First-principles data

Ba3MoO6 in C2/m was studied in DFT-HSE06, where its calculated VBM–CBM gap equals 3.37 eV.

NaBiS2 in I4_1/amd was studied in DFT-PBEsol (remark: without LO-TO splitting), where its highest Γ-point phonon frequency equals 227 cm⁻¹.

SrNiGe in P4/nmm was studied in DFT-PBEsol, where its bulk resistivity at room temperature equals 49.1 uOhm cm.

ScNiAs in F-43m was studied in DFT (LDA), where its elastic constant C44 equals 83.82 GPa, its Poisson's ratio (Voigt–Reuss–Hill average) equals 0.259, its longitudinal wave speed cL in a polycrystal equals 6.214 km s⁻¹, its isotropic aggregate VS equals 3.542 km s⁻¹ and its Debye temperature from elastic constants equals 471.1 K.

Within DFT-PBEsol, LiGaTe2 in P3m1 is found to have a lowest Γ-point phonon frequency excluding acoustic modes (imaginary reported as negative) of 31.89 cm⁻¹.

SrCd2Ag3 in P6/mmm was studied in SCAN (remark: doubtful: it includes the strain energy of another functional's geometry), where its formation energy per atom equals -0.24 eV per atom.

BiSb3S4TeSe in Cm was studied in r2SCAN+D3(BJ), where its CBM effective mass equals 0.42 m₀.

WVTe4 in R3m was studied in rVV10, where its highest spin moment of any atom equals 1.013 μB.

AgCu2I4 in P-42m was studied in optB86b-vdW, where its density of states within about 0.2 eV of the Fermi energy equals 0.777 states/eV per atom.

Within DFT-PBEsol, Ca2ZnO3 in P2_1/m is found to have a lowest Γ-point phonon frequency excluding acoustic modes (imaginary reported as negative) of 39.72 cm⁻¹, a mean high-frequency relative permittivity of 4.321 and a directionally averaged long-wavelength refractive index of 2.079.

Within B3LYP, InGa3AlAs5 in R3m is found to have a calculated Eg^dir of 0.784 eV.

Nb5VMo2 in C2 (-4.5% uniaxial strain along [100]) was studied in DFT-PBEsol, where its lowest Γ-point phonon frequency excluding acoustic modes (imaginary reported as negative) equals 152.9 cm⁻¹.

ZrNb2Si6 in C222 was studied in DFT-PBEsol, where its lowest Γ-point phonon frequency excluding acoustic modes (imaginary reported as negative) equals 122.3 cm⁻¹, its electron-phonon coupling constant λ equals 0.232 and its electronic mean free path ℓ at room temperature equals 16.40 nm.

LaScIn2O6 in R-3 (-1.6% [11-20] uniaxial strain) was studied in DFT-r2SCAN, where its ε(0) equals 15.1.

VW2MoSi8 in P4/mmm was studied in DFT-PBEsol, where its elastic constant C33 equals 517.1 GPa, its elastic constant C44 equals 211.1 GPa, its Poisson's ratio (Voigt–Reuss–Hill average) equals 0.173, its longitudinal wave speed cL in a polycrystal equals 7.681 km s⁻¹, its isotropic aggregate VS equals 4.832 km s⁻¹ and its Debye temperature from elastic constants equals 671.2 K.

Within DFT-PBEsol, AgAlS2 in P3m1 is found to have a unit-cell parameter a of 3.495 Å, a lattice parameter c of 6.753 Å, a volumetric mass density of 4.625 g/cm3, a mean nearest-neighbor separation of 2.397 Å, a shortest center-to-vertex distance in the Ag coordination polyhedron of 2.389 Å and a maximum first-shell Ag–neighbour separation r_max of 2.647 Å. Experiment gives it a = 3.5, c = 6.84 Å (diffraction). Experiment gives AgAlS2 (chalcopyrite, I-42d) a density of 3.94 g/cm³.